[PBE] BaSrTi2O6 (Amm2): unit cell dimension a = 3.957 angstrom, unit-cell edge length b = 7.919 angstrom, c lattice constant = 8.254 angstrom, crystal density = 5.349 g/cm3, mean distance to the closest neighbouring atom = 2.074 angstrom, minimum first-shell distance around Ba = 2.774 angstrom
[PET-OMat-S (machine-learned potential)] InBiCr2O6 (R3): C44 = 67.15 GPa
[SCAN] HfWVC2 (R3m): electronic DOS in a window of about ±0.2 eV centered on the Fermi energy = 0.289 states/eV per atom
[PBEsol] Sc2O3 (scandium oxide) (R-3c): min. optical phonon freq. at Γ (imag. as negative) = 205.4 cm⁻¹, orientationally averaged electronic relative permittivity ε_r,∞ = 4.827, directionally averaged long-wavelength refractive index = 2.197, linear birefringence (e-ray index minus o-ray index) = -0.083; vs expt.: Sc2O3 (Ia-3): electronic permittivity = 3.96 (square of refractive index), refractive index = 1.994 (at 589 nm)
[SevenNet-l3i5 (machine-learned potential)] AuAgCd2Pb2 (F222) (remark: doubtful: it relaxed to a cell whose proportions differ from the given one's by over 8%; without LO-TO splitting): highest Γ-point phonon frequency = 150 cm⁻¹
[PBEsol] PtNiSi (F-43m), 5 GPa: atomic volume = 13.9 Å^3/atom
[optB88-vdW] Hg3STe2 (P-3m1): electronic DOS in a window of about ±0.2 eV centered on the Fermi energy = 0.492 states/eV per atom
[PBE] Cu2AuIn (F-43m), 16 GPa: electronic DOS in a window of about ±0.2 eV centered on the Fermi energy = 0.246 states/eV per atom, Fermi-surface average of v_F = 13.28 10⁵ m/s
[PET-OMat-S (machine-learned potential)] cubic strontium titanate (Pm-3m) (remark: without LO-TO splitting): highest Γ-point phonon frequency = 509 cm⁻¹; vs expt.: highest zone-centre phonon = 546 cm⁻¹ (cubic perovskite, earlier experimental reports)
[HSE03] SrPbTi2O6 (P4mm): calculated E_g = 3.03 eV; vs expt.: Pb0.5Sr0.5TiO3 (alloy): optical gap = 3.55 eV (film)
[r²SCAN+D3(BJ)] AgLaNCl (R3m): calculated lowest direct band-gap energy E_dir = 2.774 eV
[MACE-MPA-0 (machine-learned potential)] Pt3Pd2Ni3Si4 (Pm), +1.5% uniaxial strain along [001]: strain energy = 1.374 meV/atom, uniaxial stress σ (positive in tension) = 2.178 GPa
[PET-OMat-S+D3(BJ) (machine-learned potential)] InGaSe2 (P6_3mc): Hill shear modulus = 15.72 GPa, E_Hill = 40.13 GPa, C11 = 72.36 GPa, C12 = 24.53 GPa, C13 = 11.80 GPa, C33 = 42.08 GPa
[PET-OMat-S (machine-learned potential)] Ta2MoN3 (P-6): bulk modulus B_0 = 306 GPa
[GW (G0W0 from PBE)] InGa2YN4 (P-42m): calculated lowest direct band-gap energy E_dir = 2.105 eV
[PBE] Sr2ZrPbO6 (P4mm), on the lattice of Sr2ZrTiO6: mean distance to the closest neighbouring atom = 2.143 angstrom, ⟨d_NN⟩ (Pb site, 6-fold coordination) = 2.067 angstrom